How well do first-principles methods describe BaB2O4 (R3c)?

C13: calculated: r2SCAN meta-GGA 27.7 GPa | measured: 49.4 GPa (β, single crystal, 298 K)
Density: calculated: r2SCAN meta-GGA 3.83 g/cm³; r2SCAN+rVV10 3.92 g/cm³; HSE06 hybrid DFT 3.77 g/cm³ | measured: 3.751 g/cm³ (single crystal, X-ray density, X-ray diffraction); 3.85 g/cm³ (β, calculated from X-ray cell, X-ray diffraction); 3.84 g/cm³ (β, single crystal, at 273 or 293 K); 3.74 g/cm³
Band gap: calculated: r2SCAN+D3(BJ) 5.46 eV; rev-vdW-DF2 4.90 eV; DD-r2SCANH with spin-orbit coupling 8.70 eV; HSE06 hybrid DFT 6.61 eV; HSE06 with spin-orbit coupling 6.61 eV; DFT-LDA 4.67 eV; M11 11.69 eV; r2SCAN meta-GGA 5.46 eV; r2SCAN+rVV10 5.44 eV; TASK 7.52 eV; DFT (PBEsol) 4.86 eV | measured: 6.43 eV (optical gap); 6.2 eV (β, single crystal, 298 K, direct); 6.24 eV (β, single crystal, 298 K, indirect, optical absorption edge)
Shear modulus: calculated: r2SCAN meta-GGA 12 GPa | measured: 11 GPa (β)
C44: calculated: r2SCAN meta-GGA 2 GPa | measured: 7.8 GPa (β, single crystal, 298 K)